Calculated properties

compound & functional & volume [Å³/atom] & measured \\
\hline
omega-tantalum & DFT-PBEsol & 18.0 & Ta (P-421m): volume 18.44 Å³/atom (295 K, diffraction) \\